Computed values

At the PBEsol, for the best-conducting or the mean polarisation level, Na4PtAu [I422] (wavelength: 633, thickness: 10) shows an energy of the lowest plasmon for the best-conducting or the mean polarisation of 7.30 eV.

According to r2SCAN+rVV10, AcBrCl2 [Cmcm] has a formation energy of -2.77 eV/atom.

According to DFT (r2SCAN), titanium(III) oxyfluoride [Pmn21] has a volume of 11.6 Å³/atom.

According to r2SCAN+rVV10, La2GeI2 [R-3m] has a volume of 37.5 Å³/atom. Measurements on it find a volume of 37.51 Å³/atom (diffraction).

At the hybrid DFT (HSE06) level, B3 beryllium sulphide shows a calculated band gap of 4.09 eV. Measurements on it find a band gap of 5.5 eV.

According to DFT (r2SCAN), LiLuZnN2 [P3m1] has a density of 8.28 g/cm³, an energy above competing phases of 29 meV/atom and a cohesive energy of 4.42 eV/atom.

According to hybrid DFT (HSE06), lithium scandium oxide [I41/amd] has a calculated band gap of 5.76 eV.

At the DFT (r2SCAN) level, InSn7 [P-43m] shows a density of 5.56 g/cm³, an energy above competing phases of 33 meV/atom, a cohesive energy of 3.12 eV/atom and a states at Fermi level of 0.35 per eV per atom.

According to hybrid DFT (HSE06), AgBiSCl2 [Cmcm] has a calculated least direct gap of 2.05 eV, a density of 5.62 g/cm³ and an energy above competing phases of -18 meV/atom.

At the hybrid DFT (HSE06) level, K2Mg(SeO3)2 [R-3m] shows a calculated least direct gap of 6.17 eV, a density of 3.57 g/cm³ and an energy above competing phases of -4 meV/atom.

At the r2SCAN+rVV10 level, Ra2Pt2Ag [Immm] shows a density of 11.59 g/cm³, an energy above competing phases of 36 meV/atom, a cohesive energy of 4.30 eV/atom and a states at Fermi level of 0.32 per eV per atom.

According to r2SCAN+rVV10, Cd2GeSe4 [I-4] has a lowest optical vibration at Γ of 53 cm⁻¹ and a highest vibration at Γ, with the longitudinal shift of 297 cm⁻¹.

According to r2SCAN+rVV10, BiSCl [Pmmn] has a net magnetic moment of 0.00 μB/atom.

According to DFT (r2SCAN), SrAl2Ge2 [P-3m1] has a density of 4.12 g/cm³, an energy above competing phases of -121 meV/atom, a cohesive energy of 3.84 eV/atom and a states at Fermi level of 0.05 per eV per atom.

At the r2SCAN, of the electrons alone, at long wavelengths level, potassium azide [C2/m] shows a refractive index of 1.556 and a birefringence of 0.391. Experimentally, KN3 (I4/mcm) has a size of the birefringence of 0.14 (at 589 nm, approximate value).

At the r2SCAN+D4 level, Hg4As2BrCl [Pmma] shows a calculated band gap of 0.65 eV.

At the DD-r2SCANH with spin-orbit coupling level, rocksalt silver(I) bromide [Fm-3m] shows a calculated band gap of 2.55 eV. Experimentally, it has a band gap of 2.68 eV.

At the DD-RSH-CAM with spin-orbit coupling level, Ba3PI3 [Pm-3m] shows a calculated excess of the least direct gap over the band gap by DD-RSH-CAM of 0.00 eV.

At the r2SCAN, averaged at 300 K level, MgMn3S4 [Pm-3m] shows a mean hole mass of 0.55 mₑ.

At the DFT (r2SCAN) level, Sc2O [I41/amd] shows a phonon-limited resistivity at 300 K of 53.1 μΩ cm.

At the DFT (r2SCAN) level, YPd [Cmcm] shows a plasma energy in r2SCAN of 4.77 eV, a resistivity at 300 K of a square wire 8 nm wide in r2SCAN of 19.1 μΩ cm, a phonon-limited resistivity at 77 K by Ziman's formula in r2SCAN of 3.05 μΩ cm, a rise of the phonon-limited resistivity with temperature at 300 K in r2SCAN of 0.35 % per K, a Drude lifetime of the electrons at 300 K in r2SCAN of 13.9 fs and a ratio of the highest to the lowest resistivity by direction of 2.49.

At the r2SCAN+rVV10 level, YGaGe [I41md] shows a net magnetic moment of 0.00 μB/atom.

At the DFT (r2SCAN) level, Ti2NbIn [Fm-3m] shows a formation energy of -0.16 eV/atom.

At the r2SCAN+rVV10 level, half-Heusler yttrium platinum antimonide shows a formation energy of -1.34 eV/atom.